{"compound": "Lu2Cu2SrPbS6", "space_group": "Amm2", "system": "+0.75% strain applied along the [100] axis", "method": "HSE06 hybrid DFT", "maximum distance from Sr to its first-shell neighbors [Å]": 3.085, "strain averaged over the two transverse directions [%]": -0.156}
{"compound": "Ag3TeO3F3", "space_group": "R3", "method": "TASK", "theoretical lowest direct bandgap [eV]": 1.117}
{"compound": "CdMg3Se4", "space_group": "I-42m", "method": "r2SCAN meta-GGA", "theoretical E_gap [eV]": 2.66}
{"compound": "AuCuAgSn", "space_group": "Ama2", "system": "lattice fixed to that of AuCuNiSn", "method": "r2SCAN meta-GGA", "theoretical E_gap [eV]": 0.00}
{"compound": "Pd5PbSb", "space_group": "P4/mmm", "method": "r2SCAN meta-GGA", "enthalpy of formation [eV atom⁻¹]": -0.37}
{"compound": "AlB2-type MnB2", "system": "applied [1-100]–[0001] shear of +2.25%", "method": "AM05", "near-Fermi-level density of states (DOS, window half-width ≈ 0.4 eV) [states/eV per atom]": 0.276, "largest atomic spin magnetic moment [μB]": 2.355, "experiment": "unstrained MnB2 (P6/mmm): ordered moment = 2.6 μB (powder, for Mn, neutron diffraction)"}
{"compound": "CaGa2Se2Te2", "space_group": "Cccm", "system": "under biaxial strain of +1.2% in the (001) plane", "method": "HSE06 hybrid DFT", "maximum distance from Se to its first-shell neighbors [Å]": 2.456, "strain perpendicular to the (001) plane [%]": -0.646}
{"compound": "Ni8AgAu3", "space_group": "P-6m2", "method": "optPBE-vdW", "enthalpy of formation [eV atom⁻¹]": 0.24}
{"compound": "NbCu2", "space_group": "Immm", "method": "HISS", "volume [A^3/atom]": 13.7}
{"compound": "Hg6TeS3Se2", "system": "atomically thin sheet, biaxial in-plane strain ε = +2.4%", "method": "HSE06@PBE", "remark": "doubtful", "E_vac − E_CBM [eV]": 4.83}
{"compound": "Be3CdS4", "space_group": "P-43m", "method": "PBEsol+D3(BJ)", "enthalpy of formation [eV atom⁻¹]": -0.96}
{"compound": "MgIn2HfO6", "space_group": "R-3", "system": "-1.5% uniaxial deformation along [1-100], cell otherwise fixed", "method": "DFT (PBEsol)", "remark": "doubtful", "directionally averaged hole effective mass (harmonic mean) [m_0]": 1.590}
{"compound": "CsNaZnS2", "space_group": "C2/c", "system": "-1.5% strain applied along the [100] axis", "method": "r2SCAN meta-GGA", "directionally averaged hole effective mass (harmonic mean) [m_0]": 0.903, "E(ε) − E(0) [meV atom⁻¹]": 0.357, "longitudinal stress in uniaxial tension (+) or compression (−) [GPa]": -0.285}
{"compound": "HfZrCo2Zn2", "space_group": "Amm2", "system": "applied [010]–[100] shear of +4.5%", "method": "DFT (PBEsol)", "near-Fermi-level density of states (DOS, window half-width ≈ 0.2 eV) [states/eV per atom]": 0.573, "E(ε) − E(0) [meV atom⁻¹]": 10.29, "τ [GPa]": 4.990}
{"compound": "Hf2Ge", "space_group": "I4/mcm", "method": "HSE06 hybrid DFT", "volume [A^3/atom]": 19.3}
{"compound": "BaZrN2", "space_group": "R-3m", "system": "under biaxial strain of -1.6% in the (10-10) plane", "method": "DFT (PBEsol)", "remark": "doubtful: the average over energy may be far from the value at the Fermi level itself, and can even change the other way", "near-Fermi-level density of states (DOS, window half-width ≈ 0.2 eV) [states/eV per atom]": 0.182}